Task: estimate the r²SCAN+rVV10 result for MgPH [C2].
Answer: mean atomic volume 17.1 Å³ per atom

Q: What does r²SCAN+rVV10 give for ZrNi4P2 [P4_2/mnm]?
A: The ρ_calc is 7.70 g cm⁻³, the formation energy with respect to competing phases is -21 meV/atom, the crystal binding energy relative to isolated atoms is 5.54 eV atom⁻¹ and the DOS(EF) is 0.82 per eV per atom.

Q: What does phonons alone in PBEsol, at 300 K give for Ba2CdZn [Fm-3m]?
A: The electron mean free path λ (300 K) is 5.8 nm.

Task: estimate the r²SCAN+rVV10 result for B2SO6 [Fdd2].
Answer: ρ_calc 2.83 g cm⁻³ and crystal binding energy relative to isolated atoms 5.58 eV atom⁻¹

Task: estimate the r2SCAN result for Na5SbS4I2 [Amm2].
Answer: high-frequency dielectric constant 3.48

Task: estimate the r²SCAN+rVV10 result for IrTeI [P-3m1].
Answer: mean atomic volume 27.3 Å³ per atom

Task: estimate the r2SCAN result for LiAl7Si2N10 [Pca2_1] (remark: or more).
Answer: maximum eigenvalue of the hole effective-mass tensor 50 m0

Task: estimate the r²SCAN+rVV10 result for NbVO5 [Cmcm].
Answer: CBM effective mass 0.65 m0

Task: estimate the r2SCAN result for ScTaS4 [C2].
Answer: theoretical band gap 1.07 eV

Q: What does r²SCAN, of the electrons alone, at long wavelengths give for Ho9Ti6TaO28 [R-3m]?
A: The real part of the refractive index is 2.250 and the birefringence is 0.084.

Task: estimate the anisotropic Eliashberg theory in PBEsol result for CaYH4 [P4/mmm].
Answer: superconducting transition temperature from anisotropic Eliashberg theory 0.0 K

Q: What does r²SCAN+rVV10 give for Na3MgP [P4/nmm]?
A: The E_f is -0.41 eV atom⁻¹.

Q: What does r²SCAN+rVV10 give for Zr2HS3Cl3 [P1]?
A: The net magnetization is 0.00 μB/atom.

Q: What does PBEsol, harmonic give for SrIr2As2 [I4/mmm]?
A: The minimum PBEsol ω_opt at Γ (< 0 if imaginary) is 89 cm-1, the highest zone-centre vibrational frequency in PBEsol neglecting LO–TO splitting is 263 cm-1, the min ωph(q) over cell-doubling q (PBEsol, < 0 if imaginary) is -19 cm-1, the PBEsol minimum phonon frequency ω_min (negative if imaginary, otherwise set to 0) is -19 cm-1 and the ω_max (PBEsol phonons) is 263 cm-1.

Task: estimate the r2SCAN result for BaBiI [P4/nmm].
Answer: spectral width of the transparent region above the lowest plasmon frequency 0.11 eV, width of the spectral range with hyperbolic behavior 1.92 eV, chroma in the L*a*b* color space 41, L* 66, CIELAB a* 32 and colour coordinate b* 25

Q: What does the Bethe-Salpeter equation (on r²SCAN's bands) give for KAsO2 [Pbcm]?
A: The BSE binding energy of the lowest singlet exciton is 1.601 eV, the splitting between the lowest singlet and the lowest bright exciton is 0.000 meV, the energy of the first non-dark singlet exciton relative to the lowest singlet is 0.000 meV, the total oscillator strength of the first bright excitonic transition is 2.36 per nm³, the lowest bright exciton oscillator strength for optimally polarised light is 7.1 per nm³ and the singlet–triplet energy gap ΔEST is 595.1 meV.

Q: What does anisotropic Eliashberg theory in r²SCAN give for Mg2IrH4 [C2/m]?
A: The anisotropic Eliashberg Tc (r2SCAN) is 5.6 K.

Task: estimate the r2SCAN result for Li2CaIr2 [I4/mmm].
Answer: maximum zone-center phonon frequency without the nonanalytic correction 476 cm-1 and lowest optical phonon frequency -60 cm-1

Q: What does HSE06 give for RuBi4Br2 [C2/m]?
A: The theoretical band gap is 1.00 eV.

Task: estimate the r2SCAN result for Li6Cu8Zn15 [R-3m].
Answer: solar absorption efficiency of a flat surface 19 %, −ε1/ε2 at 633 nm 2.58, reflectance (633 nm) 84 %, visible light transmittance of a film 10 nm thick 45 %, difference in reflectivity between polarization directions at a wavelength of 633 nm 3 points and second-largest principal plasma energy ħω_p as a fraction of the largest 1

Task: estimate the HSE06 with spin-orbit coupling result for PbTeO3 [R3m].
Answer: Eg (HSE06+SOC) 2.47 eV, VBM spin splitting (HSE06) 23 meV, HSE06 Rashba coefficient αR at the VBM 0.43 eV Å, HSE06 VB-edge uniaxial spin fraction 50 %, overall single-axis fraction of the VBM spin texture (HSE06) 50 % and spin splitting at the bottom of the conduction band with the HSE06 hybrid functional 6 meV

Task: estimate the r2SCAN result for Ba9NiCu2Si15 [P-62m].
Answer: mean atomic volume 25.0 Å³ per atom

Task: estimate the HSE06 result for LaMgGeH [P-6m2].
Answer: E_f -0.74 eV atom⁻¹

Task: estimate the optB86b-vdW result for BiSbTe2S [R3m].
Answer: ρ_calc 6.70 g cm⁻³ and formation energy with respect to competing phases 0 meV/atom

Q: What does r2SCAN give for Sc2Tc3Si [P6_3/mmc]?
A: The ρ_calc is 6.98 g cm⁻³, the formation energy with respect to competing phases is 24 meV/atom, the crystal binding energy relative to isolated atoms is 5.77 eV atom⁻¹ and the DOS(EF) is 0.60 per eV per atom.

Measurements on CsIO3 (R3m) find a band gap of 4.2 eV (powder).
Task: estimate the G0W0 with spin-orbit coupling result for CsIO3 [R3m].
Answer: theoretical band gap 5.32 eV

Q: What does r2SCAN give for Pd2HgPb2Bi [Fmm2]?
A: The E_f is -0.18 eV atom⁻¹.

Task: estimate the HSE06 result for elpasolite Rb2KBiF6.
Answer: net magnetization 0.00 μB/atom

Q: What does r²SCAN+D4 give for HgAs2Br4 [P-1]?
A: The E_f is -0.33 eV atom⁻¹.

Q: What does r2SCAN give for Pb2ZrTiO6 [I4mm]?
A: The mean atomic volume is 13.6 Å³ per atom.

Task: estimate the linear response in PBEsol result for ScHfBeAl3 [R-3m].
Answer: total EPC strength 0.36

Q: What does PBEsol give for Mg2Pt5Zn3 [Pmmm]?
A: The ρ_calc is 14.02 g cm⁻³ and the DOS(EF) is 0.22 per eV per atom.